WMoS3Se in Cm, sheet, 2 layers | PBEsol (remark: doubtful) | ionization energy 5.66 eV
AuIn4 (110) surface in Ccce, 11.3 Å film | PET-OMat-S (machine-learned potential) | surface energy 0.44 J/m²
ThAsTe in P4/nmm | r2SCAN | lattice constant a 4.329 Å | lattice constant c 8.859 Å | density 8.693 g/cm³ | mean distance to the nearest neighbour 3.118 Å | mean distance from As to its 8 nearest neighbours 3.051 Å
TaPtAs2Br2 in Pm | PBE+D3(BJ) | density of states within about 0.2 eV of the Fermi level 0.376 states/eV per atom
NiAs2 in Fm-3m | PBE | volume 16.8 Å³ per atom; vs measured: NiAs2 (Pnnm): volume = 16.29 Å³/atom (diffraction)
In2GaAl2As5 in R3m | LDA (remark: doubtful: it includes the strain energy of another functional's geometry) | formation energy -0.33 eV per atom
wurtzite AlN in P6_3mc, neutral native Al interstitial (Al_i), 36-atom cell | PBE (remark: doubtful: the moment doesn't fit the electron count, so bands are partly filled on this k-mesh) | net spin moment of the cell 0.715 μB | largest spin moment on one atom 0.043 μB
SnGe3 in Fmm2, As substituting for Sn, 1 in 8 | PBEsol | substitution energy 0.30 eV